Simulation summary

formula & space group & system & theory & remark & calculated energy band gap [eV] & expt. \\
\hline
Nb$_5$Ta$_2$ & #139 & - & rMS-RPBEl & - & 0.00 & - \\
Al$_2$Ni$_5$Co & #139 & - & PBEsol+SOC & - & 0.00 & - \\
AlBN$_2$ & #31 & pressure: 16 GPa & HSE & - & 5.70 & - \\
Ga$_2$CuAgO$_4$ & #187 & pressure: 3 GPa & RS-DDH & - & 2.02 & - \\
RuZrBr$_6$ & #157 & lattice parameters set to ZrRuI$_6$ values & DFT-LDA & - & 1.26 & - \\
fergusonite LaNbO4 & C2/c & - & r2SCAN+D3(BJ)-ATM & - & 4.32 & band gap 4.35 eV (monoclinic fergusonite, powder, UV-vis diffuse reflectance) \\
V$_2$ScMgN & #123 & - & HSE & - & 0.00 & - \\
defect zinc-blende Si$_3$P$_4$ & - & - & HSE & - & 1.06 & - \\
ordered CuIn$_{0.5}$Al$_{0.5}$SeS & #1 & - & GGA-PBEsol & - & 0.51 & - \\
GaBNAs & #38 & lattice parameters set to AlBNAs values & sX-LDA & - & 1.94 & - \\
ordered Ba$_{0.25}$Ca$_{0.75}$Se & #123 & pressure: 4 GPa & DD-RSH-CAM & - & 3.25 & - \\
In3BN2P2 & P-4m2 & +1.5% biaxial strain in the (001) plane, other dimensions held & r2SCAN+SOC & - & 0.00 & - \\
Ca4Sn2TeSe5 & C2/m & - & HSE & - & 1.72 & - \\
YLuBiO2 & I4mm & - & rev-vdW-DF2 & - & 0.00 & - \\
GaK$_4$Br$_5$ & #79 & +2% isotropic strain within the (001) plane & MN12-SX & - & 4.22 & - \\
TiGeO$_4$ & #18 & lattice parameters set to SnGeO$_4$ values & HSE & - & 3.48 & - \\
wolframite-type MgWO4 & P2/c & +1.6% biaxial strain in the (001) plane & GGA-PBEsol & - & 3.35 & unstrained MgWO4 (wolframite, monoclinic, P2/c): band gap 4.06 eV \\
ordered In$_{0.2}$Al$_{0.8}$N & #44 & - & LAK & - & 3.03 & In0.2Al0.8N (alloy, P63mc): band gap 4.24 eV (film, along c, 300 K, spectroscopic ellipsometry) \\
Sr2CaO3 & P-3m1 & - & HSE & - & 4.85 & - \\
CuSiSO2 & Pmc21 & at 1 GPa & HSE06+D3(BJ) & doubtful & 0.65 & - \\
CaLaInSn & F-43m & - & r²SCAN & - & 0.00 & - \\
MgBa$_2$Se$_2$I$_2$ & #139 & - & DD-RSH-CAM+SOC & - & 3.25 & - \\
RbLaAu2Br6 & R3 & on the lattice of RbLaIn2Br6 & HSE & - & 3.03 & - \\
CoB2 & Pmmn & - & PBEsol+DMFT & - & 0.00 & - \\
strontium orthogermanate & #139 & - & RS-DDH & - & 5.31 & - \\
CuLiNaPS$_4$ & #82 & +0.8% isotropic strain within the (001) plane & HISS & - & 3.64 & - \\
Sn2GeSTe2 & Cm & - & HSE & - & 0.33 & - \\
Na$_2$SbO$_3$F & #107 & - & PBEsol+D3 & - & 0.84 & - \\
In4AsSb3 & Pmm2 & +2% biaxial strain in the (001) plane & PBEsol+D3(BJ) & - & 0.00 & - \\
Al$_3$PAsSb & #8 & applied [010]–[001] shear of +6.75% & TPSSh & - & 0.99 & - \\
BiLaBa$_2$O$_6$ & #12 & -4.5% axial strain along [010] at fixed cross-section & r2SCAN+D4 & - & 2.84 & unstrained BiLaBa2O6 (C2/m): band gap 1.6 eV (optical absorption) \\
ordered Mg$_{0.6}$Zn$_{0.4}$Te & #119 & +2.25% axial strain along [001] at fixed cross-section & HSE12s & - & 2.57 & - \\